{"compound": "Al₃P₂As", "space_group": "P3m1, No. 156", "method": "GGA-PBE", "softest optical mode frequency at q = 0 (negative if unstable) [cm⁻¹]": 78.70, "mean electronic dielectric constant ε∞": 8.571}
{"compound": "brucite-type H₂CoO₂", "method": "rev-vdW-DF2", "remark": "without LO-TO splitting", "maximum zone-center phonon frequency (no LO-TO splitting) [cm⁻¹]": 3602, "measured": "highest zone-centre phonon = 3630 cm⁻¹ (powder, 295 K, infrared absorption)"}